Rb3InS3 (space group C2/m) by r2SCAN+rVV10 → average volume per atom 33.2 Å^3/atom
K3Zn2MnF9 (space group P4/mmm) by r2SCAN+U → average volume per atom 13.8 Å^3/atom
Rb2LiAgCl4 (space group I-42d) by HSE06 → computed band gap 4.99 eV
RbTeF5 (space group Cmcm) by r2SCAN → average volume per atom 19.5 Å^3/atom [expt.: RbTeF5 (Pnma): volume 18.03 Å³/atom (diffraction)]
AlNbCl8 (space group Cmcm) by HSE06 → computed band gap 3.25 eV
Mn2SeS (space group P4mm) by r2SCAN → net magnetic moment μ 0.00 Bohr magnetons per atom
MgPdBr6 (space group C2) by r2SCAN+rVV10 → ΔH_f -0.83 eV per atom
Pb2CdO2Br2 (space group C2/m) by r2SCAN+rVV10 → ΔH_f -1.27 eV per atom
WC-type molybdenum phosphide by r2SCAN → ΔH_f -0.71 eV per atom
Sr3TeS2 (space group C2/m) by DD-r2SCANH with spin-orbit coupling → computed band gap 3.35 eV
Cs2Ni3Se4 (space group Fmmm) by r2SCAN → ρ 5.14 g/cm3, energy relative to the most stable decomposition products -72 meV/atom, energy of cohesion 3.61 eV per atom
LiMg2NCl2 (space group P-3m1) by HSE06 → computed direct gap E_g^dir 4.08 eV